Formula & Symmetry & measured & Functional & Theoretical bandgap [eV] \\
\hline
ordered Bi$_{2}$Te$_{0.5}$S$_{2.5}$ & No. 8 & - & HSE06 hybrid DFT & 1.0 \\
CdInAsTe & No. 160 & - & HSE06 hybrid DFT & 0.4 \\
beryllium gallium sulfide (BeGa$_{2}$S$_{4}$) & No. 121 & - & DD-r2SCANH with spin-orbit coupling & 3.9 \\
Bi$_{2}$Si$_{2}$O$_{7}$ & No. 12 & - & r2SCANh & 3.4 \\
technetium arsenide (TcAs$_{4}$) & No. 2 & - & HSE06 hybrid DFT & 0.7 \\
KSbCl$_{4}$ & No. 13 & - & DD-r2SCANH with spin-orbit coupling & 5.2 \\
wurtz-kesterite Li$_{2}$ZnSnS$_{4}$ & - & band gap 2.87 eV (powder, diffuse reflectance) & DD-r2SCANH with spin-orbit coupling & 4.1 \\
Bi$_{3}$SbSe$_{6}$ & No. 160 & - & HSE06+D3 & 0.4 \\
CuAsSe & No. 60 & - & HSE06 hybrid DFT & 0.6 \\
Y$_{12}$Si$_{5}$S$_{28}$ & No. 1 & Y6Si2.5S14 (alloy, hexagonal, P63): band gap 2.4 eV & HSE06 hybrid DFT & 2.7 \\
lead hafnium oxide (PbHfO$_{3}$) & No. 87 & PbHfO3 (perovskite, Pbam): band gap 3.4 eV (optical measurement) & HSE06 hybrid DFT & 3.4 \\
La-Pt-Au compound La$_{3}$Pt$_{8}$Au & No. 160 & - & r2SCAN meta-GGA & 0.0 \\
CaMg$_{28}$Cr$_{2}$SnO$_{32}$ & No. 42 & - & HSE06 hybrid DFT & 2.2 \\
triclinic CuGe$_{24}$P$_6$RuSi$_{32}$ & P1 & - & r2SCANh & 0.0 \\
Co2Pd & I4/mmm & - & r2SCAN meta-GGA & 0.0 \\
copper zinc tin arsenide (CuZn$_{7}$Sn$_{8}$As$_{16}$) & No. 82 & - & HSEsol & 0.0 \\